Simulation summary

With PBEsol, we obtain for a neutral vacant Sn site in rock salt tin antimonide [Fm-3m, no. 225] (32-atom host supercell) a density of states within about 0.4 eV of the Fermi energy of 0.519 states/eV per atom.
With PBE, we obtain for the auric oxide(010) surface [Fdd2, no. 43] (6.4 Å thick film) an E_vac − E_VBM of 6.34 eV.
With PBEsol, we obtain for a neutral Zn vacancy (site 1 of 3) in Mg3Zn5Te8 [Pmm2] (32-atom cell) an average outward breathing displacement of the defect's nearest neighbours of -0.196 Å and a largest displacement magnitude among host-lattice atoms of 0.301 Å.
With r²SCAN+rVV10, we obtain for CdI2-type titanium ditelluride (at a (0001) biaxial strain of -1.6%) a density of states within about 0.4 eV of the Fermi energy of 0.452 states/eV per atom.
Calculations on the (100) surface of Fe4Ni [C2/m] (5.7 Å film) with PBE yield a magnetization M of 2.34 Bohr magnetons per atom.
With RPBE, we obtain for Ba2BiTaO6 [R-3, no. 148] a calculated widest band gap in the vicinity of the Fermi level of 2.616 eV and a calculated E_gap (HOMO-LUMO) of 2.616 eV. Experimentally, Ba2BiTaO6 (R-3) has a band gap of 3.2 eV (film, 40 nm, optical absorption).
With rev-vdW-DF2, we obtain for a 2D sheet of TiAsI [P3m1, no. 156] (1-layer slab) (remark: doubtful) an E_vac − E_VBM of 5.73 eV.
Calculations on bromellite (beryllium oxide) with PBE yield a calculated smallest direct gap of 7.674 eV. In experiments on BeO (P63mc), the band gap is 10.59 eV (ground-state structure, not zinc-blende).
With PBE, we obtain for a film, in (0001) orientation, of CrSn2 (roughly 10 Å in thickness, outermost Cr sites occupied by W) a magnetization M of 0.49 Bohr magnetons per atom.
With MACE-MPA-0 (machine-learned potential), we obtain for the ordered WGe0.5Si1.5(001) surface [Imma, no. 74] (8.0 Å thick film) a surface energy per unit area of 2.01 J/m2.
With LDA, we obtain for ordered Zn0.5Cd0.5O [P-4m2, no. 115] (remark: doubtful: it includes the strain energy of another functional's geometry) an excess enthalpy over a mechanical mixture of F-43m CdO and F-43m ZnO of 20.14 meV/atom.
Calculations on the α-tungsten diphosphide(100) surface (14.9 Å thick film) with PBE yield an E_vac − EF of 4.65 eV.
Calculations on wurtzite-stannite MgCu2SiSe4 with MACE-MPA-0 (machine-learned potential) yield a volume per atom of 22.6 Å3/atom. As measured, it has a volume of 21.98 Å³/atom (293 K, diffraction).
With PBE, we obtain for Ta3Hf3Ti2Si8 [Pmm2, no. 25] an average distance d_avg from Hf to the 12 nearest atoms of 2.922 Å.
With WC, we obtain for the sodium indate(10-10) surface [R-3m, no. 166] (3.8 Å thick film) (remark: doubtful: it includes the strain energy of another functional's geometry) a surface energy per unit area of 1.93 J/m2.
Calculations on the ordered Mg0.25Zn0.75S(11-20) surface [P3m1, no. 156] (9.6 Å thick film) with PBE+D3(BJ) yield an electron affinity χ of 3.32 eV.
Calculations on Nb-site Zr (site 2 of 2) in ordered Ta0.25Nb0.75Al3 [Pmmm, no. 47] (1/6 substitution) with PBE yield a lattice parameter a of 3.865 Å, a b-axis length of 7.727 Å, a unit-cell edge length c of 8.668 Å, an average distance from the dopant site to its 12 nearest neighbors of 2.868 Å and a volumetric strain based on volume per atom of 1.224 %.
Calculations on SiO2 [I-4] with PBE yield a volume per atom of 16.5 Å3/atom. As measured, SiO2 (P3121) has a volume of 12.56 Å³/atom (diffraction).
Calculations on the (100) surface of Fe3Co2Ni [Cmmm] (7.8 Å film) with PBE yield a calculated bandgap energy of 0.00 eV.
With r²SCAN+rVV10, we obtain for neutral H in an interstitial position in AlB2-type yttrium diboride [P6/mmm, no. 191] (24-site supercell, μ_Y at the Y-rich limit) (remark: doubtful: it includes the strain energy of another functional's geometry) a defect formation enthalpy ΔHf of 0.01 eV.
Calculations on MgBC [P-6m2, no. 187] with PET-OMat-S (machine-learned potential) yield a formation energy per atom of 0.00 eV atom⁻¹.
With r2SCAN, we obtain for N-site C (site 4 of 4) in YSc2N3 [P2/m, no. 10] (1/12 substitution) a lattice parameter a of 5.710 Å, a b-axis length of 3.300 Å, a unit-cell edge length c of 8.085 Å, an average distance from the dopant site to its 6 nearest neighbors of 2.344 Å and a volumetric strain based on volume per atom of 0.921 %.
Calculations on cadmium germanium nitride [P3m1, no. 156] with PET-OMAD-S (machine-learned potential) (remark: without LO-TO splitting) yield a top zone-centre optical mode of 839 1/cm.
Calculations on B3 titanium carbide with PBEsol yield a calculated smallest direct gap of 0.385 eV.